PBEsol gives In3GaAlP5 in Imm2 a mean atomic volume of 23 Å3/atom. PBE predicts that the Co-Ag-Al compound CoAg2Al in P3m1 (spins alternating (0001) planes) has a magnetic moment of 0.0 μB/atom. PBE predicts that CdZnSnO4 (cadmium zinc tin oxide) in Pmc2_1 (at 8 GPa) has a ρ of 7.306 g/cm^3, an average nearest-neighbor distance of 2.085 Å, a d_min(Cd–first shell) of 2.193 Å, a longest center-to-vertex distance in the Cd coordination polyhedron of 2.513 Å and a volumetric change of -13.08 %. MACE-MPA-0 (machine-learned potential) gives Al2PAs in R3m a mean atomic volume of 22 Å3/atom. LDA gives LiLaBi2O7 (lithium lanthanum bismuth oxide) in I-4m2 a lattice parameter a of 4.029 Å, a c-axis length of 19.63 Å, a ρ of 7.042 g/cm^3, an average nearest-neighbor distance of 2.117 Å, a d_min(La–first shell) of 2.579 Å and a longest center-to-vertex distance in the La coordination polyhedron of 2.849 Å. In experiments on NiTiO3 (R-3), the saturation moment per atom is 0.446 μB (in a saturating field, 1.5 K, pulsed-field magnetisation). r2SCAN predicts that ilmenite nickel titanate has a magnetic moment of 0.4 μB/atom. PBE gives Mn6AgZnN2 (manganese silver zinc nitride) in P4/mmm (remark: doubtful: it includes the strain energy of another functional's geometry) a formation energy of -0.1 eV per atom. PBE predicts that ScCrB4 in Pbam has a mean atomic volume of 9 Å3/atom.